Calculated properties

compound & space group & case & method & computed band gap [eV] & lab value \\
\hline
tetragonal Fr2CdH4 & I4/mmm, #139 & [001], [110] shear strain component = +1.8% & HLE17 & 3.0 & - \\
Mg2AuAg & Fm-3m & started as I4/mmm & HSE06 & 0.0 & - \\
triclinic TaV2Ru3Co3Pt3 & P-1, #2 & - & HSEsol & 0.0 & - \\
tetragonal ordered Hf0.75Ti0.25O2 & I-42m, #121 & - & DD-RSH-CAM & 6.5 & - \\
SnPtS2Se2 & C2/m & - & HISS+SOC & 1.4 & - \\
trigonal Ga4Al2P5Sb & P3m1, #156 & - & B3PW91 & 0.9 & - \\
tetragonal Cu2AlBS4 & I-4, #82 & +1.6% (001) biaxial strain & HSE06 & 2.9 & - \\
wurtzite-stannite ZnAg2SiS4 & - & - & HSE06 & 2.6 & ZnAg2SiS4 (Pc): optical gap = 3.28 eV (at an unstated temperature, by diffuse reflectance spectroscopy) \\
orthorhombic Sc2Co5IrB4 & Cmmm, #65 & - & HSE06 & 0.0 & - \\
tetragonal FeNi4 & I4/m, #87 & - & HSE06 & 0.0 & - \\
trigonal VAlC2 & P3m1, #156 & - & optB88-vdW & 0.0 & - \\
monoclinic TeSe2 & C2/m, #12 & -3% (100) biaxial strain & HSE06+D3(BJ) & 1.1 & - \\
Cs2OsO2Br4 & C2/m & - & HSE06 & 3.1 & - \\
tetragonal WZnAl2 & I-4m2, #119 & under 5 GPa & PBEsol & 0.0 & - \\
monoclinic VWCN & Pm, #6 & - & HSE06 & 0.0 & - \\
monoclinic ordered CsK0.5Rb0.5AgSb & Pm, #6 & - & LDA & 1.0 & - \\
Li2LaYTe4 & P2/m & - & LDA & 1.0 & - \\
cubic MgHfZn2 & Fm-3m, #225 & lattice fixed to that of MgTiZn2 & HSE12 & 0.0 & - \\
monoclinic NaLi2Lu3S6 & C2/m, #12 & - & vdW-DF-C09 & 1.9 & - \\
HfTiTaPd & P4mm & - & HSE06 & 0.0 & - \\
CoRh & Amm2 & - & HSE06 & 0.0 & - \\
rhombohedral Sc3S2 & R-3m, #166 & [11-20], [0001] shear strain component = +6.75% & HSE12 & 0.0 & - \\
SrO2 & Cmcm & - & evGW@r²SCAN & 6.4 & - \\
rhombohedral CaAl2B2O7 & R32, #155 & - & TASK & 7.6 & - \\